## strontium iodide (SrI2) in P-62m, no. 189
DFT-r2SCAN results
volume per atom: 38.6 Å^3/atom
experiment: SrI2 (Pbca): volume 41.45 Å³/atom (diffraction)

## MgPb2SSe2 in P-3m1, no. 164
DFT (LDA) results
calculated smallest direct gap: 0.528 eV

## B19 MoPt, under uniaxial strain of -1% in the [001] direction
DFT-PBEsol results
electronic density of states near the Fermi level (within about 0.2 eV): 0.751 states/eV per atom
average vF: 3.673 10⁵ m/s
energy relative to the unstrained structure: 2.160 meV atom⁻¹
uniaxial tensile stress (negative in compression): -4.489 GPa

## Y2SiGeO7 in P2_1/m, no. 11
DFT-PBEsol results
calculated band gap Eg: 4.25 eV

## Hf2Ta3N4 in P-3m1
SevenNet-0 (machine-learned potential) results
C44: 73.35 GPa
Hill-averaged Poisson ratio: 0.408
longitudinal acoustic velocity (polycrystalline average): 4.882 km/s
polycrystalline shear wave velocity: 1.926 km/s
Debye temperature from elastic constants: 282.6 K

## aluminum monotelluride (AlTe) in R3m, no. 160, external pressure of 6 GPa
DFT (LDA) results
volume per atom: 26.0 Å^3/atom

## InAl3Ga3P4Sb3 in Cm
SevenNet-0+D3(BJ) (machine-learned potential) results
lowest zone-center optical phonon frequency (negative if imaginary): 35.90 1/cm

## AgHg2GaTe4 in I-42m
DFT (LDA) results
Voigt–Reuss–Hill shear modulus: 16.81 GPa
Hill Young's modulus EH: 45.34 GPa
C11: 63.90 GPa
C12: 43.03 GPa
C13: 43.13 GPa
C33: 61.86 GPa

## NbWAl in Fmm2, no. 42
DFT-r2SCAN results
D_calc: 10.19 g/cm³
average nearest-neighbor distance: 2.734 Å
a-axis length: 4.766 Å
cell parameter along the b axis: 14.28 Å
unit-cell parameter c: 8.726 Å
average nearest-neighbor distance at the 14-coordinate Nb site: 2.970 Å

## In5Ga2P5As2 in R3m, no. 160, +1.5% biaxial strain parallel to (0001)
DFT-r2SCAN results
remark: without LO-TO splitting
highest-frequency Γ mode without LO–TO splitting: 361 1/cm

## Pb3Bi2Te6 in R-3m
rVV10 results
C13: 27.49 GPa
C33: 49.62 GPa
C44: 32.03 GPa
Hill-averaged Poisson ratio: 0.256

## TiO3 in P6_322, no. 182, using the IrO3 cell parameters
SCAN results
remark: doubtful: the run may have ended in a false, metastable or unconverged electronic or spin state
electronic density of states near the Fermi level (within about 0.2 eV): 1.585 states/eV per atom
maximum local spin moment: 0.000 μB

## Cu2CdPbS2Se2 in C2, no. 5
DFT-PBEsol results
remark: without LO-TO splitting
highest-frequency Γ mode without LO–TO splitting: 287 1/cm

## AlBN2 in Pmc2_1, no. 26
WC results
calculated smallest direct gap: 4.617 eV

## Ti2PtN in R-3m
BEEF-vdW results
calculated band gap Eg: 0.00 eV

## Pb3GeS3Se in R3m, no. 160
HISS results
calculated band gap Eg: 0.94 eV

## K2TlAsI6 in R3, no. 146
DSH results
calculated smallest direct gap: 2.276 eV

## nickel indium sulfide (NiIn2S4) in C2/m, no. 12
rVV10 results
formation enthalpy: -0.53 eV atom⁻¹

## RbNaZnO2 in I4mm
DFT-PBEsol results
remark: doubtful
reciprocal of the direction-averaged inverse hole effective mass: 1.973 mₑ

## chalcopyrite magnesium silicon phosphide in I-42d, no. 122, under uniaxial strain of -0.75% in the [001] direction
DFT-HSE06 results
calculated band gap Eg: 1.96 eV
experiment: unstrained MgSiP2 (chalcopyrite, I-42d): band gap 2.34 eV (UV-vis-NIR transmittance)

## TaAg2In in P4mm, no. 99
DFT-PBEsol results
formation enthalpy: 0.11 eV atom⁻¹

## Ru3Al2Si in Cmmm, no. 65
MS0 results
volume per atom: 12.8 Å^3/atom

## Os2B3 in P6_3/mmc, no. 194
PET-OMAD-S (machine-learned potential) results
remark: without LO-TO splitting
highest-frequency Γ mode without LO–TO splitting: 739 1/cm

## LiPr2O3H in Immm, no. 71
MACE-MPA-0 (machine-learned potential) results
incompressibility: 133 GPa